Computed values

- HgSn(BO₃)₂ (R-3, #148): DFT (r2SCAN) incompressibility 144 GPa
- CaYRh₄Sn₂ (P4/mmm, #123): DFT (r2SCAN) heat of formation -0.69 eV per atom
- RbYO2 (R-3m), temperature: 300: DFT (r2SCAN) lattice thermal conductivity along the most conductive direction at 300 K (BTE, r2SCAN) 9.19 W/m·K, lattice contribution to the thermal conductivity at 300 K (directional average, single isotope per element, r2SCAN + BTE) 7.78 W/m·K, fractional four-phonon contribution to the inverse lifetime of heat-carrying phonons at 300 K from Boltzmann transport theory at the r2SCAN level 13 %, r2SCAN BTE mean free path Λ50 at 50% thermal conductivity accumulation at 300 K 15.0 nm
- KTe₃ (Cmcm, #63), wavelength: 633, thickness: 10: DFT (PBE) minimum plasma energy over polarizations 0.10 eV, optical transmission window width above the lowest-energy plasmon 0.15 eV, reflectance (633 nm) 69 %, plasmonic quality factor −ε1/ε2 at 633 nm 12.35, CIELAB L* 86, CIE a* 0.00
- Hf₂Ni₃Bi₃ (Imm2, #44): DFT (r2SCAN) heat of formation -0.30 eV per atom
- potassium dititanate (K₂Ti₂O₅) (C2/m, #12): DFT (r2SCAN) cell volume per atom 15.6 Å^3/atom
- zirconium selenite (Zr(SeO₃)₂) (P2₁, #4): G0W0 with spin-orbit coupling theoretical band gap 6.63 eV
- KAlH4 (Ama2): DFT (r2SCAN) net spin moment 0.00 μB/atom
- Cu₃Al (P6₃/mmc, #194): DFT (r2SCAN) heat of formation -0.20 eV per atom [expt.: Cu3Al (phase not stated): formation enthalpy = -16.8 kcal/mol (298 K)]
- rubidium fluorosilicate (Rb₂SiF₆) (Fm-3m, #225): r2SCAN+rVV10 (remark: without LO-TO splitting) highest Γ-point phonon frequency 727 1/cm [expt.: highest zone-centre phonon = 732 cm⁻¹ (powder, infrared absorption in Nujol mull)]
- LiPtZnAl (F-43m, #216): DFT (r2SCAN) net spin moment 0.00 μB/atom
- CoTe2 (R-3m): r2SCAN+rVV10 heat of formation -0.14 eV per atom [expt.: CoTe2 (Pnnm): formation enthalpy = -0.282 eV/atom (measured at 603-723 K, corrected to 298 K with estimated heat capacity change, emf cell)]
- Na₅BiO₅ (C2/m, #12): DFT (r2SCAN) cell volume per atom 13.7 Å^3/atom
- CsSnBr₂Cl (Pmc2₁, #26): r2SCAN+rVV10 electron DOS mass 0.46 m₀, lightest principal electron mass 0.08 m₀, electron effective mass in the heaviest direction 1.19 m₀, CB to CB+1 separation ΔE at the CBM k-point 0.38 eV, DOS effective mass md* for holes 0.15 m₀, smallest principal effective mass of holes 0.10 m₀
- Lu₂ThS (R-3m, #166): DFT (r2SCAN) net spin moment 0.00 μB/atom
- CuC₄N₃ (Ima2, #46): r2SCAN+D4 heat of formation 0.43 eV per atom
- Cd3AsI3 (Pm): r2SCAN+rVV10 heat of formation -0.50 eV per atom
- scandium oxychloride (ScOCl) (R-3m, #166): rev-vdW-DF2 ρ 3.27 g/cm³, energy above the convex hull of competing phases -51 meV/atom
- NaLi₂Cl₃ (Cmc2₁, #36): DFT (PBEsol) ρ 1.76 g/cm³
- CeThN₂Te (P4/mmm, #123), temperature: 300: Boltzmann equation in PET-OMat, on a structure that the potential relaxed and DFT didn't coherence fraction κC/κL at 300 K (MLIP, BTE) 1 %, relative weight of the four-phonon channel in the scattering of phonons that carry heat, from MLIP-based Boltzmann transport at 300 K 14 %, MFP below which phonons contribute 50% of κ_lat at 300 K (ML potential, BTE) 22.1 nm
- ferruccite (sodium fluoroborate) (Cmcm, #63): hybrid DFT (HSE06) (remark: without LO-TO splitting) highest Γ-point phonon frequency 1121 1/cm
- tin(II) chloride fluoride (SnClF) (Pnma, #62): hybrid DFT (HSE06) theoretical band gap 3.84 eV
- AgGa (R-3m): PBEsol with the coupling to phonons Sommerfeld constant γ 2.71 mJ/(mol K²)
- Li3GeO (P4/mmm): DFT (r2SCAN) heat of formation -1.08 eV per atom
- lanthanum stannate (La₂Sn₂O₇) (Fd-3m, #227), temperature: 300, grain: 20, mass of: Sn, mass: 27.0: Boltzmann equation in r2SCAN, with Sn's mass set to 27 relative coherence contribution to the lattice thermal conductivity at 300 K (BTE, r2SCAN, one element's mass changed) 11 %, 4-phonon to total scattering rate ratio τ_4ph⁻¹/τ_tot⁻¹ for heat-carrying modes with one element's mass rescaled (phonon BTE, r2SCAN, 300 K) 6 %, κ-weighted median phonon MFP at 300 K with mass substitution on one element (Boltzmann transport, r2SCAN meta-GGA) 57.3 nm, direction-averaged κL (20 nm grains, 300 K, r²SCAN phonon BTE, one element's mass changed) 3.21 W/m·K
- tungsten(VI) oxide (WO₃) (P2₁2₁2₁, #19): DFT (r2SCAN) (remark: without LO-TO splitting) highest Γ-point phonon frequency 1005 1/cm
- K4CaZnSe4 (I222): DFT (r2SCAN) ρ 2.98 g/cm³, energy above the convex hull of competing phases 57 meV/atom, atomization energy per atom 3.13 eV per atom
- cadmium thiocyanate (Cd(SCN)₂) (Pm, #6): hybrid DFT (HSE06) theoretical minimum direct energy gap 4.15 eV
- Mn₂In₂O₇ (Fd-3m, #227): r2SCAN+U heat of formation -1.91 eV per atom
- tetragonal spinel copper chromite: r2SCAN+U cell volume per atom 10.2 Å^3/atom [expt.: volume = 10.10 Å³/atom (293 K, diffraction)]
- KBiSe2 (Fdd2): hybrid DFT (HSE06) theoretical minimum direct energy gap 2.23 eV [expt.: KBiSe2 (alloy, Fm-3m): band gap = 0.84 eV (diffuse reflectance)]
- U2NiGa6 (Fm-3m): DFT (r2SCAN) ρ 9.74 g/cm³, energy above the convex hull of competing phases -16 meV/atom, atomization energy per atom 4.07 eV per atom, density of states at the Fermi level 0.43 per eV per atom